Crystal & Space group & Case & Functional & Remark & Result & experimental value \\
\hline
cadmium telluride & - & [001] axis strained by +3%, remaining dimensions unchanged & GGA-PBE & - & directionally averaged hole effective mass (harmonic mean) 0.118 m0; elastic strain energy 4.471 meV per atom; uniaxial stress (+ tensile, − compressive) 1.335 GPa & unstrained CdTe (F-43m): hole mass = 0.72 m_e \\
rorisite (CaFCl) & P4/nmm & -1.5% biaxial strain in the (001) plane & r2SCAN meta-GGA & - & directionally averaged hole effective mass (harmonic mean) 5.379 m0; elastic strain energy 2.173 meV per atom; average in-plane stress (tensile positive) -1.258 GPa & - \\
zinc-blende AlAs & F-43m & - & PBE+D3 & - & directionally averaged hole effective mass (harmonic mean) 0.234 m0 & - \\
HfAlCN & No. 156 & - & GGA-PBEsol & doubtful: the gap is so narrow that the bands may be inverted & directionally averaged hole effective mass (harmonic mean) 0.248 m0 & - \\
Al3PAs2 & P3m1 & +2% biaxial strain in the (10-10) plane & GGA-PBEsol & - & directionally averaged hole effective mass (harmonic mean) 0.259 m0; elastic strain energy 8.017 meV per atom; average in-plane stress (tensile positive) 2.876 GPa & - \\
CaMg2P2 & No. 164 & - & DFT-LDA & - & directionally averaged hole effective mass (harmonic mean) 0.324 m0 & - \\
hexagonal sodium phosphide & No. 194 & - & PBE+D3 & - & directionally averaged hole effective mass (harmonic mean) 0.278 m0 & - \\
Al3AsSb2 & P3m1 & -3% uniaxial strain along [0001] & LAK & - & directionally averaged hole effective mass (harmonic mean) 0.245 m0; elastic strain energy 9.216 meV per atom; uniaxial stress (+ tensile, − compressive) -3.435 GPa & - \\
zinc germanium nitride & No. 166 & - & PBEsol+D3 & - & directionally averaged hole effective mass (harmonic mean) 0.613 m0 & - \\
cuprite (cuprous oxide) & - & ε_biax = +1% in the (001) plane & RPBE & - & directionally averaged hole effective mass (harmonic mean) 0.397 m0 & unstrained Cu2O (cuprite, Pn-3m): hole mass = 0.58 m_e \\
ZrCoAs & No. 216 & - & DFT-LDA & - & directionally averaged hole effective mass (harmonic mean) 1.196 m0; VRH shear modulus G 93.30 GPa; E_VRH 238.2 GPa; elastic constant C11 315.1 GPa; elastic constant C12 108.8 GPa & - \\
lithium oxide & No. 225 & - & LAK & - & directionally averaged hole effective mass (harmonic mean) 1.447 m0 & - \\
ordered Ga0.5Al0.5P & No. 115 & ε_biax = +1.2% in the (110) plane & GGA-PBEsol & - & directionally averaged hole effective mass (harmonic mean) 0.261 m0; VRH shear modulus G 48.83 GPa; E_VRH 122.2 GPa; elastic strain energy 2.159 meV per atom; Poisson's ratio (Voigt–Reuss–Hill average) 0.252 & - \\
ScYAl2N4 & No. 160 & - & GGA-PBEsol & doubtful: the gap is so narrow that the bands may be inverted & directionally averaged hole effective mass (harmonic mean) 0.411 m0 & - \\
YAlN2 & P3m1 & - & GGA-PBEsol & - & directionally averaged hole effective mass (harmonic mean) 1.895 m0; VRH shear modulus G 42.51 GPa; E_VRH 115.7 GPa; elastic constant C11 200.0 GPa; elastic constant C12 92.72 GPa & - \\
ordered Ge0.25Si0.75 & No. 156 & ε_biax = +1.6% in the (0001) plane & GFN1-xTB (tight binding) & - & directionally averaged hole effective mass (harmonic mean) 0.310 m0; elastic strain energy 6.043 meV per atom; average in-plane stress (tensile positive) 2.611 GPa & - \\